{"compound": "In3P2As", "space_group": "Cm", "system": "Cm order with 50% unlike pairs", "method": "r2SCAN meta-GGA", "mean atomic volume [A^3/atom]": 26.6}
{"compound": "Y3Ga2N5", "space_group": "C2/m", "method": "PET-MAD-S 1.6 (machine-learned potential)", "mean atomic volume [A^3/atom]": 13.1}
{"compound": "cubic perovskite PbSnO3", "space_group": "Pm-3m", "method": "SevenNet-l3i5 (machine-learned potential)", "mean atomic volume [A^3/atom]": 14.0, "experiment": "PbSnO3 (Fd-3m): volume 15.39 Å³/atom (diffraction)"}
{"compound": "rock-salt GeS", "space_group": "Fm-3m, cubic", "method": "r2SCAN+SOC", "mean atomic volume [A^3/atom]": 19.6, "experiment": "GeS (Pnma): volume 20.54 Å³/atom (diffraction)"}
{"compound": "monoclinic NaCsH₂O₂", "space_group": "Pm, monoclinic", "method": "DFT (PBEsol)", "mean atomic volume [A^3/atom]": 18.0}
{"compound": "orthorhombic CuVO₄", "space_group": "Imma, orthorhombic", "system": "+2% uniaxial deformation along [001]", "method": "DFT-LDA", "mean atomic volume [A^3/atom]": 10.2}
{"compound": "tetragonal CdTl₂GeTe₄", "space_group": "I-42m, tetragonal", "system": "-2% uniaxial deformation along [001]", "method": "PET-MAD-S 1.6 (machine-learned potential)", "mean atomic volume [A^3/atom]": 32.5, "experiment": "unstrained CdTl2GeTe4 (I-42m): volume 31.08 Å³/atom (175 K, diffraction)"}
{"compound": "orthorhombic NbScY₂", "space_group": "Pmm2, orthorhombic", "method": "DFT-LDA", "mean atomic volume [A^3/atom]": 23.7}
{"compound": "trigonal ReTiS₃Se", "space_group": "P3m1, trigonal", "method": "PBE+D3(BJ)", "mean atomic volume [A^3/atom]": 18.3}
{"compound": "tetragonal ZnMg₄O₅", "space_group": "I4/m, tetragonal", "method": "revPBE", "mean atomic volume [A^3/atom]": 10.1}
{"compound": "YIn2AlO6", "space_group": "R3", "system": "+0.8% uniaxial strain along [0001]", "method": "DFT (PBE)", "mean atomic volume [A^3/atom]": 12.6}
{"compound": "wurtzite ZnSe", "space_group": "P63mc", "system": "-1% biaxial strain in the (0001) plane", "method": "PET-MAD-S 1.6 (machine-learned potential)", "mean atomic volume [A^3/atom]": 22.5, "experiment": "unstrained ZnSe (P63mc): volume 22.39 Å³/atom (diffraction)"}